| Crystal | Space group | System | Functional | Remark | Result | measured |
|---|---|---|---|---|---|---|
| BaYCo<sub>2</sub>O<sub>5</sub> (barium yttrium cobalt oxide) | P4/mmm, No. 123 | - | DFT-r2SCAN | - | density of states within about 0.4 eV of the Fermi level 0.555 states/eV per atom; spin polarisation near the Fermi level -68.75 %; largest spin moment on one atom 2.453 μB | - |
| Ca<sub>2</sub>AlF<sub>8</sub> (calcium aluminum fluoride) | C2/m, No. 12 | (100) surface plane, 4.4 Å thick | DFT (LDA) | - | work function 6.89 eV | - |
| Cd<sub>2</sub>PbGeP<sub>4</sub> | I-4, No. 82 | - | PET-MAD-S 1.6+D3(BJ) (machine-learned potential) | - | bulk modulus 66 GPa | - |
| chalcopyrite magnesium silicon arsenide | I-42d, No. 122 | - | N12-SX | - | calculated widest gap near the Fermi level 1.924 eV; calculated gap between filled and empty levels 1.924 eV | optical gap 1.83 eV (at an unstated temperature) |
| Y<sub>4</sub>AuGaO (yttrium gold gallium oxide) | P2<sub>1</sub>/m, No. 11 | neutral Ga<sub>Y</sub> (next to 1 O), cell size N<sub>atoms</sub> = 28 | DFT-PBEsol | - | density of states within about 0.4 eV of the Fermi level 0.526 states/eV per atom | - |
| GaAl5SbAs5 | Pmm2 | - | DFT-r2SCAN | - | electron effective mass 0.30 m_e | - |
| Ti<sub>4</sub>NbMo<sub>3</sub>C<sub>4</sub> (titanium niobium molybdenum carbide) | R3m, No. 160 | neutral Ti<sub>Mo</sub>, 24-atom host supercell, chemical potentials taken from the elemental phases | r2SCAN+D3(BJ)-ATM | - | formation energy -1.11 eV | - |
| iron(II) fluoride (010) | Pbcn, No. 60 | 11.5 Å thick | DFT-r2SCAN | not the ground state; doubtful: the run may have ended in a false, metastable or unconverged electronic or spin state | ionization potential 3.81 eV | - |
| Sc<sub>3</sub>VO<sub>6</sub> (scandium vanadium oxide) | R-3, No. 148 | Zr<sub>Sc</sub>, 8.33% Zr doping | DFT-HSE06 | - | calculated gap between filled and empty levels 0.609 eV; net spin moment of the cell 9 μB; largest spin moment on one atom 2.545 μB | - |
| HfTaSSe3 | P3m1 | neutral Ta interstitial, 24-atom cell | DFT (LDA) | - | density of states within about 0.4 eV of the Fermi level 0.486 states/eV per atom | - |
| intermetallic Fe<sub>4</sub>IrAl<sub>5</sub> | - | (110) thin film, ~8 Å thick, outermost Al replaced by Zn | HSE12 | - | magnetic moment 1.14 μB/atom | - |
| CoHfF<sub>6</sub> (cobalt hafnium fluoride) | Fm-3m, No. 225 | neutral Co<sub>i</sub>, cell size N<sub>atoms</sub> = 32 | OFR2 | - | density of states within about 0.4 eV of the Fermi level 0.509 states/eV per atom; spin polarisation near the Fermi level -99.91 %; net spin moment of the cell 13 μB; largest spin moment on one atom 2.470 μB | - |